Calculated properties

Within PBEsol, Ir<sub>3</sub>CoSb<sub>4</sub>Te<sub>4</sub> [R3, rhombohedral] (+2.4% biaxial strain in the (0001) plane) is found to have an energy relative to the unstrained cell of 17.50 meV/atom and a mean in-plane stress, positive in tension of 5.219 GPa.
Within rev-vdW-DF2, Sb<sub>3</sub>GaN<sub>2</sub>As<sub>2</sub> [Cmm2, orthorhombic] is found to have a volume of 23 Å³ per atom.
Within PBEsol, RhIr<sub>5</sub>Si<sub>4</sub> [C2/m, monoclinic] (+3.6% biaxial strain in the (001) plane, other dimensions held) is found to have a calculated band gap of 0.0 eV.
Within PBEsol, Pb<sub>2</sub>Tl<sub>2</sub>KCs [P4mm, tetragonal] is found to have a calculated band gap of 0.0 eV.
Within PBEsol, AlAs [P4<sub>2</sub>/mnm, tetragonal] (remark: without LO-TO splitting) is found to have a top optical phonon of 373 cm⁻¹. When AlAs (zinc blende, F-43m) is measured, the highest zone-centre phonon is 363 cm⁻¹ (Raman).
Al<sub>4</sub>SiGe<sub>3</sub>P<sub>4</sub> [Cm, monoclinic] was studied in DSH+SOC, where its calculated band gap equals 1.3 eV.
Within MACE-MPA-0 (machine-learned potential), TiLaO [P4/nmm, tetragonal] is found to have an energy of formation of -1.9 eV per atom.
Within r2SCAN, Hf<sub>2</sub>N<sub>2</sub>S [P-3m1, trigonal] is found to have a calculated band gap of 1.2 eV.
InAl<sub>3</sub>PAsSb<sub>2</sub> [Amm2, orthorhombic] was studied in r2SCAN+D3(BJ), where its mean electron mass equals 0.19 electron masses.
Within PBEsol, AgCu<sub>3</sub>Br<sub>4</sub> [P-43m, cubic] is found to have a volume of 23 Å³ per atom.
Within r2SCAN+SOC, ZnCuAuTa [F-43m, cubic] (on the lattice of HfAuCuZn) is found to have a density of states within about 0.2 eV of the Fermi level of 0.420 states/eV per atom and a mean Fermi velocity of 4.689 10⁵ m/s.
Zn<sub>5</sub>BeS<sub>4</sub>Se<sub>2</sub> [P3m1, trigonal] was studied in optB86b-vdW, where its hole mass (harmonic mean over directions) equals 0.418 m_e.
Within r2SCAN, Pb<sub>8</sub>SSe<sub>3</sub>Te<sub>4</sub> [R-3m, rhombohedral] is found to have a volume of 32 Å³ per atom.
Na<sub>3</sub>As [Pm-3m, cubic] was studied in PBEsol (remark: doubtful: the gap is so narrow that the bands may be inverted), where its mean electron mass equals 0.15 electron masses.
Within PBEsol, BeCd2STe2 [Cm] is found to have a bulk modulus of 53 GPa.
Within PBEsol, CdMg<sub>3</sub>F<sub>8</sub> [Immm, orthorhombic] is found to have a volume of 12 Å³ per atom.